compound	symmetry	case	theory	remark	result	lab value
alpha-Fe	-	-1.5% biaxial strain in the (001) plane	r2SCAN	-	DOS near E<sub>F</sub> (about ±0.2 eV) 0.712 states/eV per atom; mean Fermi velocity ⟨v<sub>F</sub>⟩ 4.424 10⁵ m/s; spin polarization P close to the Fermi level -66.21 %; maximum local spin moment 2.646 μ_B	unstrained Fe (Im-3m): ordered moment 2.18 μB (for Fe, spin moment, 3d plus 4s, neutron diffraction)
S<sub>8</sub>VW<sub>3</sub>	P-6m2, #187	-1.5% biaxial strain in the (0001) plane	PBE+D3(BJ)	-	volume per atom 16.7 A^3/atom	-
HfTi<sub>2</sub>	C2/m, #12	+2.4% uniaxial strain along [001], other dimensions held	LDA	-	theoretical E<sub>g</sub> 0.00 eV	-
Al<sub>2</sub>GeO<sub>7</sub>Si	Cm, #8	+1% biaxial strain in the (001) plane	rigid-ion Morse (force field)	-	volume per atom 10.4 A^3/atom	-
O<sub>6</sub>Pb<sub>2</sub>TiZr	Pmm2, #25	-0.5% biaxial strain in the (100) plane	PBE	-	theoretical minimum direct energy gap 2.338 eV	-
Co3S4	Fd-3m	+1.5% biaxial strain in the (001) plane	MACE-MPA-0 (machine-learned potential)	-	total energy per atom referenced to zero strain 4.235 meV atom⁻¹; average of the two in-plane principal stresses (tension taken as positive) 3.068 GPa	-
cubic GeS	Fm-3m, #225	at 15 GPa	PBE	without LO-TO splitting	ω<sub>max</sub>(Γ) 106 cm-1	-
CGeSiSn	P3m1, #156	-	PBE	-	DOS near E<sub>F</sub> (about ±0.2 eV) 0.215 states/eV per atom	-
SrHfNi4Si4	C2/m	+3% biaxial strain in the (010) plane, other dimensions held	PBEsol	-	avg. NN distance r<sub>NN</sub> 2.422 angstrom; shortest Hf nearest-neighbour distance 2.972 angstrom; longest center-to-vertex distance in the Hf coordination polyhedron 3.136 angstrom	-
L10 CoPt	-	-	r2SCAN	-	total magnetic moment per atom 1.20 μ_B/atom	net moment 1.2 μB/atom
Al<sub>2</sub>GaIn<sub>2</sub>P<sub>5</sub>	Cm, #8	+2.25% biaxial strain in the (100) plane, other dimensions held	PBEsol	-	avg. NN distance r<sub>NN</sub> 2.429 angstrom; shortest In nearest-neighbour distance 2.549 angstrom; longest center-to-vertex distance in the In coordination polyhedron 2.587 angstrom	-
Cu<sub>3</sub>InO<sub>2</sub>	Cmme, #67	-	LDA	doubtful: it relaxed to a cell whose proportions differ from the given one's by over 8%	formation energy -0.51 eV atom⁻¹	-
SSeZn<sub>2</sub>	P3m1, #156	-	PET-OMAD-S (machine-learned potential)	-	volume per atom 20.8 A^3/atom	-
GaN	P-6m2, #187	-	PBE	-	formation energy 0.49 eV atom⁻¹	GaN (P63mc): formation enthalpy -130 kJ/mol (a quantity whose measured values have been debated)
rock-salt CdTe	-	-	MACE-MPA-0 (machine-learned potential)	-	Voigt–Reuss–Hill shear modulus 18.99 GPa; Hill Young's modulus E<sub>H</sub> 49.82 GPa; ΔE relative to the WZ phase 179.9 meV atom⁻¹; ν<sub>H</sub> 0.312; longitudinal wave velocity of the polycrystalline aggregate 3.180 km/s; v<sub>t</sub> (polycrystal) 1.662 km/s	CdTe (F-43m): shear modulus 14.2 GPa; CdTe (phase not stated): Young's modulus 35.9 GPa (polycrystal, 77 K, hot-pressed Irtran); CdTe (zincblende, F-43m): Poisson's ratio 0.41, longitudinal speed of sound 3.35 km/s, transverse speed of sound 1.7 km/s (300 K)
SbGaAs2	R3m	-	LDA	doubtful: the cell is unstable against strain in DFT	elastic stiffness coefficient c<sub>11</sub> 82.88 GPa; elastic stiffness coefficient c<sub>12</sub> 35.67 GPa; elastic stiffness coefficient c<sub>13</sub> 17.99 GPa; elastic stiffness coefficient c<sub>33</sub> 63.12 GPa; elastic stiffness coefficient c<sub>44</sub> -26.62 GPa	-
K<sub>2</sub>O<sub>6</sub>WZr	P4/mmm, #123	-	PET-MAD-S 1.6 (machine-learned potential)	-	volume per atom 13.3 A^3/atom	-
AlIn<sub>2</sub>N<sub>3</sub>	I-4m2, #119	-	PBEsol+D3	-	orientationally averaged effective hole mass (harmonic average) 0.146 mₑ	-
BiI3-type Cl<sub>3</sub>Fe	-	+1% uniaxial strain along [11-20]	rVV10	not the ground state	a-axis length 6.111 angstrom; lattice constant c 17.18 angstrom; mass per unit volume 2.889 g/cm^3; avg. NN distance r<sub>NN</sub> 2.402 angstrom; shortest Cl nearest-neighbour distance 2.397 angstrom; longest center-to-vertex distance in the Cl coordination polyhedron 2.434 angstrom	unstrained Cl3Fe (R-3): density 2.898 g/cm³ (298 K); unstrained Cl3Fe (hR8, R-3): a = 6.06 Å (hexagonal axes)
As<sub>3</sub>Ga<sub>2</sub>In<sub>4</sub>Sb<sub>3</sub>	Amm2, #38	at 3 GPa	PBE+D4	-	DOS near E<sub>F</sub> (about ±0.4 eV) 0.315 states/eV per atom	-
AgCl	P63mc	-	HSE06	-	theoretical minimum direct energy gap 2.664 eV	AgCl (phase not stated): smallest direct gap 5.46 eV (4.2 K, exciton peak plus binding energy, optical absorption)
LiO<sub>4</sub>W<sub>2</sub>	Fd-3m, #227	at 3 GPa	PBE	-	DOS near E<sub>F</sub> (about ±0.4 eV) 0.385 states/eV per atom	-
HfZr2TiO8	Cm	at 12 GPa	HSE06	-	theoretical E<sub>g</sub> 4.48 eV	-
AgBr<sub>2</sub>Rb	P-3m1, #164	-	rSCAN	-	theoretical E<sub>g</sub> 2.69 eV	-
GaO<sub>4</sub>V	Cmmm, #65	-	PET-OMAD-S (machine-learned potential)	-	Voigt–Reuss–Hill shear modulus 92.46 GPa; Hill Young's modulus E<sub>H</sub> 239.2 GPa	-
SSe<sub>2</sub>Zn<sub>3</sub>	P3m1, #156	-	PBE	-	mass per unit volume 3.892 g/cm^3; avg. NN distance r<sub>NN</sub> 2.365 angstrom; a-axis length 4.002 angstrom; lattice constant c 23.76 angstrom; mean first-shell distance at the Zn site 2.494 angstrom	-
AgBr<sub>6</sub>K<sub>2</sub>Sb	Fm-3m, #225	-	r2SCAN	-	volume per atom 34.5 A^3/atom	-
BeBiLi	P4/nmm, #129	-	PBE	-	theoretical E<sub>g</sub> 0.36 eV	-
CGeSn<sub>2</sub>	P-4m2, #115	-	SevenNet-l3i5 (machine-learned potential)	-	elastic stiffness coefficient c<sub>44</sub> 20.44 GPa	-
L12 MnNi<sub>3</sub>	Pm-3m, #221	+1% uniaxial strain along [111]	MACE-MPA-0 (machine-learned potential)	-	volume per atom 11.5 A^3/atom	unstrained MnNi3 (Pm-3m): volume 11.60 Å³/atom (diffraction)
AsGaMo	I4mm, #107	+0.8% biaxial strain in the (110) plane	PBEsol	-	volume per atom 15.1 A^3/atom	-
CdCu<sub>2</sub>O<sub>6</sub>Pb<sub>3</sub>	P4mm, #99	-	rev-vdW-DF2	-	formation energy -0.94 eV atom⁻¹	-